Compound & Space group & Case & Theory & Result & observed \\
\hline
HfGeO4 & Cmmm & B substituting for Ge, under -0.8% of biaxial strain in the (010) plane (on the ordered crystal's own axes), 1 in 4 & DFT (PBEsol) & lattice constant a 6.448 Å; lattice constant b 6.743 Å; lattice constant c 3.019 Å; mean distance from the doped site to its 6 nearest neighbours 2.096 Å; change in volume per atom 1.605 % & - \\
ordered Al$_{0.5}$In$_{0.5}$GaS$_3$ & R3 & zinc-on-gallium substitution (Zn$_{Ga}$) (site 1 of 2), substituted fraction x = 1/6 & DFT (PBEsol) & lattice constant a 6.203 Å; lattice constant c 16.85 Å; mean distance from the doped site to its 6 nearest neighbours 2.537 Å; change in volume per atom 0.082 % & - \\
tetragonal PbTiO3 & P4mm & - & DFT (r2SCAN) & lattice constant a 3.867 Å; lattice constant c 4.363 Å & a = 3.903, c = 4.154 Å (tetragonal perovskite, 293 K) \\
TaSiC2 & P3m1 & - & DFT (r2SCAN) & lattice constant a 3.214 Å; lattice constant c 21.90 Å & - \\
Mg2SnBr6 & C2/m & - & PBE+D3(BJ) & lattice constant a 21.11 Å; lattice constant b 3.919 Å; lattice constant c 6.288 Å; density 4.132 g/cm³; mean distance to the nearest neighbour 2.716 Å; β of the conventional cell 91.77 ° & - \\
β-SnTe & - & - & DFT (PBEsol) & lattice constant a 6.292 Å & a = 6.31 Å (rocksalt) \\
cubic BaZrO3 & Pm-3m & V substituting for Zr, 1 in 8 & DFT (PBEsol) & lattice constant a 4.155 Å; mean distance from the doped site to its 6 nearest neighbours 1.993 Å; change in volume per atom -1.977 % & - \\
TiSe & P6$_3$/mmc & - & DFT (PBEsol) & lattice constant a 3.357 Å; lattice constant c 6.756 Å; density 6.390 g/cm³; mean distance to the nearest neighbour 2.571 Å; shortest distance between two atoms 2.571 Å & a = 3.572, c = 6.205 Å (NiAs type) \\
ordered Cd$_{0.25}$Hg$_{0.5}$Zn$_{0.25}$Te & I$\bar{4}$ & - & DFT (PBEsol) & lattice constant a 6.388 Å; lattice constant c 12.78 Å & - \\
MoAlSi & P3212 & - & DFT (PBEsol) & lattice constant a 4.717 Å; lattice constant c 6.574 Å & - \\
ordered Ga$_{0.8}$Al$_{0.2}$P & R3m & tin-on-gallium substitution (Sn$_{Ga}$) (site 4 of 4), dopant: Sn, 25% & DFT (PBEsol) & lattice constant a 3.873 Å; lattice constant c 49.71 Å; mean distance from the doped site to its 4 nearest neighbours 2.621 Å; change in volume per atom 6.787 % & - \\
TaWS$_4$ & Cm & - & PBE+D3(BJ) & lattice constant a 11.99 Å; lattice constant b 3.233 Å; lattice constant c 5.613 Å; density 7.624 g/cm³; mean distance to the nearest neighbour 2.422 Å; β of the conventional cell 99.07 ° & - \\
Re2N & P63/mmc & - & DFT (PBEsol) & lattice constant a 2.831 Å; lattice constant c 9.803 Å; density 18.87 g/cm³; mean distance to the nearest neighbour 2.161 Å; shortest distance between two atoms 2.161 Å & a = 2.83, c = 9.88 Å (synchrotron powder X-ray diffraction) \\
TiWTa$_4$Al$_{18}$ & Cmmm & - & DFT (PBEsol) & lattice constant a 8.471 Å; lattice constant b 16.18 Å; lattice constant c 5.398 Å & - \\
ordered TiS$_{0.5}$Se$_{1.5}$ & P3m1 & tantalum-on-titanium substitution (Ta$_{Ti}$) (next to 6 Se), substituted fraction x = 1/8 & PBE+D3(BJ) & lattice constant a 3.409 Å; lattice constant c 12.19 Å; mean distance from the doped site to its 6 nearest neighbours 2.574 Å; change in volume per atom 0.194 % & - \\
demicheleite-(Br) (BiSBr) & - & lead-on-bismuth substitution (Pb$_{Bi}$), substituted fraction x = 1/8 & PBE+D3(BJ) & lattice constant a 8.211 Å; lattice constant b 4.075 Å; lattice constant c 9.581 Å; mean distance from the doped site to its 5 nearest neighbours 2.906 Å; change in volume per atom -0.327 % & - \\
SrSi2 & P4132 & - & DFT (r2SCAN) & lattice constant a 6.544 Å & a = 6.536 Å (single crystal, 295 K, single-crystal X-ray diffraction) \\
Ag$_5$CdSn$_2$ & Pmm2 & - & DFT (PBEsol) & lattice constant a 4.734 Å; lattice constant b 6.057 Å; lattice constant c 5.238 Å & - \\
GaAlP2 & P3m1 & - & DFT (r2SCAN) & lattice constant a 3.865 Å; lattice constant c 18.93 Å & - \\
Ti$_5$Ga$_4$ & P6$_3$/mcm & germanium-on-gallium substitution (Ge$_{Ga}$) (9-fold site), substituted fraction x = 1/16 & DFT (r2SCAN) & lattice constant a 7.832 Å; lattice constant c 5.399 Å; mean distance from the doped site to its 9 nearest neighbours 2.687 Å; change in volume per atom 0.054 % & - \\
SnGe2SeTe2 & P3m1 & - & DFT (PBE) & lattice constant a 4.232 Å; lattice constant c 10.91 Å & - \\
TaS$_2$ & - & sheet & DFT (PBE) & lattice constant a 3.381 Å; mean distance to the nearest neighbour 2.481 Å; height between the outermost atoms 3.062 Å; mean distance from Ta to its 6 nearest neighbours 2.481 Å & - \\
ordered Sn$_{0.25}$Ge$_{0.75}$ & P3m1 & phosphorus-on-tin substitution (P$_{Sn}$) (next to 1 Ge and 3 Sn), dopant: P, 11.1% & DFT (r2SCAN) & lattice constant a 4.151 Å; lattice constant c 20.50 Å; mean distance from the doped site to its 4 nearest neighbours 2.520 Å; change in volume per atom -1.363 % & - \\
Janus SnSSe & P3m1 & - & PBE+D3(BJ) & lattice constant a 3.750 Å; lattice constant c 5.907 Å & - \\